DFT results

Formula  Symmetry  System  Theory  Result  measured
Ag<sub>3</sub>Ni<sub>2</sub>F<sub>7</sub>  I4/mmm  at 16 GPa  r2SCAN  a 3.781 Å; c 19.09 Å; mass density 6.988 g/cm³; average nearest-neighbor distance 2.010 Å; average distance from the Ni site to its 6 nearest neighbors 1.906 Å  -
zincblende cadmium(II) selenide  F-43m  +0.75% uniaxial strain along [111]  HSE06  a 6.155 Å; mass density 5.453 g/cm³; average nearest-neighbor distance 2.664 Å; distance from selenium to the closest atom in its first coordination shell 2.664 Å; maximum distance from Se to its first-shell neighbors 2.669 Å; strain averaged over the two transverse directions -0.214 %  unstrained CdSe (sphalerite, F-43m): a = 6.05 Å (298 K), density 5.674 g/cm³
Ti2Mn4Al3  P-3m1  -  PBEsol  a 4.171 Å; c 7.601 Å; mass density 5.747 g/cm³; average nearest-neighbor distance 2.411 Å  -
ordered Zr<sub>0.5</sub>Ti<sub>0.5</sub>Se<sub>2</sub>  P2/m  -2% uniaxial strain along [010]  r2SCAN+D3(BJ)  a 6.114 Å; length of lattice vector b 3.596 Å; c 6.385 Å; mass density 5.382 g/cm³; average nearest-neighbor distance 2.583 Å; distance from selenium to the closest atom in its first coordination shell 2.561 Å  -
CdI2-type MgI2  P-3m1  -  r2SCAN+rVV10  a 4.155 Å; c 6.896 Å; mass density 4.480 g/cm³; average nearest-neighbor distance 2.922 Å  a = 4.15, c = 6.89 Å (CdI2 type (C6)), density 4.43 g/cm³ (hexagonal)
Y2MnZrS6  R3  spins parallel  PBEsol  a 6.585 Å; c 17.55 Å; mass density 3.904 g/cm³; average nearest-neighbor distance 2.530 Å  -
Ce<sub>2</sub>AgAuSi<sub>2</sub>  P3m1  -1.5% uniaxial strain along [1-100]  PBEsol  a 4.275 Å; c 7.931 Å; mass density 8.416 g/cm³; average nearest-neighbor distance 2.692 Å; distance from gold to the closest atom in its first coordination shell 2.469 Å; maximum distance from Au to its first-shell neighbors 2.483 Å  -
C<sub>7</sub>H<sub>4</sub>Cl<sub>2</sub>O  P2<sub>1</sub>  -1.5% biaxial strain in the (001) plane  HSE06+D3  a 3.843 Å; length of lattice vector b 14.67 Å; c 6.322 Å; mass density 1.631 g/cm³; average nearest-neighbor distance 1.250 Å; distance from hydrogen to the closest atom in its first coordination shell 1.081 Å  C7H4Cl2O (P21): a = 3.809, b = 14.889, c = 6.201 Å (single crystal, 120 K, single-crystal X-ray diffraction, on the paper's own axes)